Computed values

| Compound | Space group | System | measured | Theory | Remark | Result |
|---|---|---|---|---|---|---|
| rhombohedral nickel(III) fluoride | #167 | - | - | DFT-r2SCAN | - | theoretical density 4.535 g/cc; avg. NN distance r$_{NN}$ 1.860 Å; lattice parameter a 4.770 Å; c lattice constant 12.90 Å; average distance from the Ni site to its 6 nearest neighbors 1.860 Å |
| ordered FeGe$_{1.5}$Si$_{0.5}$ | #42 | applied [001]–[010] shear of +4.5% | - | DFT-PBE | - | net magnetization 0.00 Bohr magnetons per atom |
| SrSnSe$_2$ (strontium tin selenide) | #227 | - | - | DFT-PBEsol | - | effective mass of electrons 0.25 m_0 |
| HfTiSi3Ge | Cm | - | - | DFT-r2SCAN | - | ΔH$_f$ -0.50 eV per atom |
| ordered Mg$_{0.5}$Zn$_{0.5}$O | #166 | uniaxial strain ∥ [1$\bar{1}$00]: -2.4%, transverse dimensions constant | - | DFT-PBEsol | - | strain energy 5.725 meV/atom; σ$_{uniaxial}$ (tensile > 0) -8.020 GPa |
| intermetallic AuAg$_2$In | #187 | - | - | DFT-PBEsol | - | B$_0$ 105 GPa |
| Na3GdBr6 | #146 | ε_[0001] = -0.75%, uniaxial | - | PET-OMat-S (machine-learned potential) | - | mean atomic volume 32.4 A^3/atom |
| Ni | Fm-3m | - | bulk modulus 176 GPa (fcc, commercial purity) | CHGNet 0.3.0 (machine-learned potential) | - | B$_0$ 216 GPa |
| Ta5NbSb2 | P-4m2 | - | - | PET-OMAD-S (machine-learned potential) | - | mean atomic volume 18.0 A^3/atom |
| B6N5P | R32 | at 4 GPa | - | HSE06@PBE | - | calculated lowest direct band-gap energy E$_{dir}$ 2.712 eV |
| LaCeH$_6$ (lanthanum cerium hydride) | #166 | (11$\bar{2}$0) plane strained biaxially by +3% | - | DFT-PBE | - | spin polarization near the Fermi level 98.95 %; maximum atom-resolved spin moment 0.951 μ_B; strain energy 9.715 meV/atom; average of the two in-plane principal stresses (tension taken as positive) 5.044 GPa |
| ZrTa3Si4 | Pmm2 | at 8 GPa | - | DFT (LDA) | - | mean atomic volume 15.0 A^3/atom |
| SnZnO$_2$ (tin zinc oxide) | #99 | under an applied pressure of 4 GPa | - | PBE+D3(BJ) | - | mean atomic volume 14.3 A^3/atom |
| intermetallic Mn$_3$Ga | #6 | (001) plane strained biaxially by +0.75% | unstrained Mn3Ga (I4/mmm): ordered moment 2 μB (powder, for Mn, neutron diffraction) | DFT-r2SCAN | - | DOS within ~0.2 eV of E$_F$ 0.802 states/eV per atom; maximum atom-resolved spin moment 3.107 μ_B |
| SbGaSe$_2$Te | #6 | +1.5% [100] uniaxial strain | - | DFT (LDA) | - | DOS within ~0.2 eV of E$_F$ 0.309 states/eV per atom |
| bcc cobalt metal | - | - | Co (Fm-3m): volume 11.17 Å³/atom (diffraction) | DFT-PBE | - | mean atomic volume 11.1 A^3/atom |
| intermetallic Mg$_3$Ag$_{13}$ | #99 | - | - | EAM (force field) | - | mean atomic volume 17.9 A^3/atom |
| CrNiO2 | P3m1 | - | - | DFT-PBE | - | calculated bandgap 0.00 eV |
| YCo$_4$B (yttrium cobalt boride) | #191 | - | - | DFT-PBEsol | - | ΔH$_f$ -0.33 eV per atom |
| B1 cadmium(II) telluride | - | - | CdTe (zinc blende, F-43m): band gap 1.5 eV | HSEsol | - | calculated bandgap 0.00 eV |
| Ca$_6$BiSbN$_2$ | #225 | - | - | DFT-r2SCAN | without LO-TO splitting | ω$_{max}$(Γ) 423 1/cm |
| CuIn2GeO6 | P-6m2 | -1.2% biaxial strain in the (0001) plane | - | DFT-r2SCAN | - | net magnetization 0.13 Bohr magnetons per atom |
| LaLuAl$_2$O$_6$ (lanthanum lutetium aluminum oxide) | #123 | under an applied pressure of 2.5 GPa | - | DFT-r2SCAN | - | mean atomic volume 10.2 A^3/atom |
| ordered W$_{0.5}$Mo$_{0.5}$S$_{1.5}$Te$_{0.5}$ | #156 | (0001) plane strained biaxially by +3% | - | PBE+D3(BJ) | - | perpendicular strain ε$_⊥$ along the (0001) normal -1.220 % |